When tin antimonide (SnSb) (P4/mmm) is calculated with GGA-PBE, the average volume per atom is 29.7 Å^3/atom. Measurements on SnSb (Fm-3m) find a volume of 28.79 Å³/atom (diffraction).
We ran GGA-PBEsol on C1 Ge1 Pb2 (P-4m2) and found that its average volume per atom is 24.4 Å^3/atom.
When α-copper indium diselenide (-1% axial strain in the [001] direction) is calculated with r²SCAN, the average volume per atom is 24.5 Å^3/atom. When unstrained CuInSe2 (I-42d) is measured, the volume is 24.26 Å³/atom (diffraction).
We ran PET-OMAD-S (machine-learned potential) on Hf5 N6 Nb1 (P-3m1) (-1% (0001) biaxial strain) and found that its average volume per atom is 11.1 Å^3/atom.